Simulation summary

## NaO (sodium peroxide) in P-62m
r²SCAN results
atomic volume: 12 A^3/atom
measured: volume 12.48 Å³/atom (diffraction)